DFT results

Crystal & Space group & Case & Theory & V/N [Å3/atom] & measured \\
\hline
In$_{3}$ScAl$_{2}$N$_{6}$ & P31m, No. 157 & - & r2SCAN & 13.5 & - \\
cubic hafnia & - & - & r2SCAN+D3(BJ) & 10.7 & volume = 11.15 Å³/atom (diffraction) \\
RuNiSi$_{2}$ & P2$_{1}$, No. 4 & +2% uniaxial strain along [010] & PBEsol & 12.0 & - \\
L12 PdFe$_{3}$ & Pm$\bar{3}$m, No. 221 & spins ferromagnetic & PBE & 12.9 & PdFe3 (Pm-3m): volume = 13.91 Å³/atom (diffraction) \\
BiSbTe$_{3}$ & R3m, No. 160 & -2.25% biaxial strain in the (0001) plane & vdW-DF-C09 & 32.9 & - \\
L12 FePd3 & Pm-3m & - & MEAM (force field) & 14.2 & - \\
TiV2NbO8 & C2/m & -0.5% biaxial strain in the (010) plane & PET-OMat-S (machine-learned potential) & 11.0 & - \\
MoV3O8 & C2/m & +0.75% biaxial strain in the (001) plane & r2SCAN & 10.3 & - \\
Ta$_{6}$CN$_{2}$ & P312, No. 149 & - & PET-OMAD-S (machine-learned potential) & 13.2 & - \\
trigonal ordered BaHf$_{0.5}$Zr$_{0.5}$Te$_{3}$ & P-3m1, no. 164 & P = 2 GPa & PET-OMat-S (machine-learned potential) & 33.1 & - \\
ZrCl4 & P2/c & -1.2% biaxial strain in the (001) plane & PBE+D3(BJ) & 27.1 & unstrained ZrCl4 (P2/c): volume = 27.82 Å³/atom (diffraction) \\
SnO$_{2}$ (tin dioxide) & C2, No. 5 & - & PET-OMAD-S (machine-learned potential) & 26.7 & SnO2 (P42/mnm): volume = 11.91 Å³/atom (diffraction) \\